Computed values

Compound; Space group; System; experiment; Functional; Remark; Net magnetic moment [μB/atom]
CuCdZn4O6; R3; -; -; LDA; -; 0.08
HfTaNbTiO8; Cmm2; -; -; PBE; -; 0.16
Li2Mn3AlO8; P2/c; -; -; r2SCAN; -; 0.71
HfVO4; Pmn21; -; -; LDA; -; 0.17
Mn6AuAlC2; P4/mmm; -; -; r2SCAN; -; 2.00
RuCo; Pm-3m; -; -; vdW-DF; -; 0.78
Fe3Co2Pd; P4/mmm; on the lattice of Fe3Co2Ni; -; WC; -; 2.01
FePt; R-3m; -; FePt (P4/mmm): saturation moment per atom 1.7 μB (magnetization); revTPSS; -; 1.61
CrNbS2O10; P4; +1% [100] uniaxial strain; -; PBEsol; -; 0.19
Mn2IrCo; C2/m; under an applied pressure of 7.5 GPa; -; LDA; not the ground state; 0.00
FeCo2Pd; P4mm; +3.6% biaxial strain parallel to (110); -; PW91; -; 1.65
MgMnSe2; P-4m2; under an applied pressure of 1.5 GPa; -; r2SCANh; -; 0.00